trigonal ordered Cd0.25Hg0.25Zn0.5S (P3m1), (10-10) plane strained biaxially by +2% | SevenNet-l3i5+D3(BJ) (machine-learned potential) | volume 22.8 Å³/atom
cubic ruthenium diselenide (Pa-3) | LDA | volume 17.0 Å³/atom; vs experimental value: volume 17.42 Å³/atom (diffraction)
Pb3Si5 (Pmm2) | PBEsol | volume 26.6 Å³/atom
trigonal ordered MgSe0.25Te0.75 (P3m1) | PET-OMat-S (machine-learned potential) | volume 32.5 Å³/atom
trigonal ordered HgS0.25Se0.75 (P3m1), (0001) plane strained biaxially by +2.4% | PET-OMAD-S (machine-learned potential) | volume 28.7 Å³/atom
4H-Ag (P63/mmc), +0.75% uniaxial strain along [1-100] | SCC-DFTB (tight binding) | volume 19.3 Å³/atom; vs experimental value: unstrained Ag (P63/mmc): volume 18.04 Å³/atom (diffraction)
InBN2 (P3m1) | rev-vdW-DF2 | volume 10.0 Å³/atom
wurtzite aluminium arsenide (P6_3mc) | PBE | volume 23.6 Å³/atom; vs experimental value: AlAs (F-43m): volume 22.67 Å³/atom (diffraction)
cubic beryllium dichloride (Fm-3m) | PBE+D3(BJ) | volume 17.4 Å³/atom; vs experimental value: BeCl2 (Ibam): volume 22.58 Å³/atom (diffraction)
tetragonal ordered Cd0.5Zn0.5Se (I-42d) | PBE | volume 26.5 Å³/atom
melilite-type Ba2CoSi2O7 | PET-OMat-S (machine-learned potential) | volume 15.8 Å³/atom; vs experimental value: volume 14.85 Å³/atom (293 K, diffraction)
rock-salt BaTe (Fm-3m) | r2SCAN | volume 44.5 Å³/atom; vs experimental value: volume 42.62 Å³/atom (diffraction)
SnSi4 (Cm), -1.2% biaxial strain in the (001) plane | PBEsol | volume 22.2 Å³/atom
tetragonal Cs2HgF4 (I4/mmm), (001) plane strained biaxially by +3% | MACE-MPA-0+D3(BJ) (machine-learned potential) | volume 23.7 Å³/atom
wurtzite MgTe (P63mc), +2% biaxial strain in the (11-20) plane | PBE | volume 35.2 Å³/atom; vs experimental value: unstrained MgTe (P63mc): volume 33.00 Å³/atom (diffraction)
Rb6ClBr5 (C2/m), -1% biaxial strain in the (100) plane | MACE-MPA-0 (machine-learned potential) | volume 35.5 Å³/atom